When Cs5I6Rb (space group P-3m1) is calculated with PBE+D3(BJ), the formation energy from the elements is -1.85 eV/atom. When bismuth ferrite (space group R3m) is calculated with r²SCAN (remark: doubtful: it includes the strain energy of another functional's geometry), the formation energy from the elements is -1.48 eV/atom. When C14 Fe2Hf (space group P6_3/mmc) is calculated with SCAN (remark: doubtful: it includes the strain energy of another functional's geometry), the formation energy from the elements is -0.28 eV/atom. We ran PET-MAD-S 1.6 (machine-learned potential) on AsClCuGa (space group I2_12_12_1) and found that its formation energy from the elements is -0.36 eV/atom. When PSbTe2Th2 (space group P-4m2) is calculated with PBEsol+SOC (remark: doubtful: it includes the strain energy of another functional's geometry), the formation energy from the elements is -1.07 eV/atom. When C3NbTaV (space group P-3m1) (P-3m1 site ordering, fraction of unlike pairs = 0%) is calculated with vdW-DF-cx (remark: doubtful: it includes the strain energy of another functional's geometry), the formation energy from the elements is -0.61 eV/atom. When MnFeNi2P2 (space group Pmn21) is calculated with GGA-PBEsol (remark: doubtful: it includes the strain energy of another functional's geometry), the formation energy from the elements is -0.58 eV/atom. We ran r²SCAN on rock-salt lutetium monosulfide and found that its formation energy from the elements is -2.13 eV/atom. Experiment gives LuS (Fm-3m) a formation enthalpy of -416.6 kJ/mol (powder, 298 K, Knudsen effusion mass spectrometry with Gibbs-Duhem integration). We ran PET-OMat-S (machine-learned potential) on HfNb3S8 (space group I-42m) and found that its formation energy from the elements is -0.78 eV/atom. We ran PET-OMAD-S (machine-learned potential) on Al5AuW2 (space group P4/mmm) and found that its formation energy from the elements is -0.07 eV/atom. We ran PET-OMAD-S (machine-learned potential) on CuS3Sc3Te2 (space group P-62m) and found that its formation energy from the elements is -1.00 eV/atom. We ran WC on Al2InN4Sc (space group P2/m) (remark: doubtful: it includes the strain energy of another functional's geometry) and found that its formation energy from the elements is -1.24 eV/atom.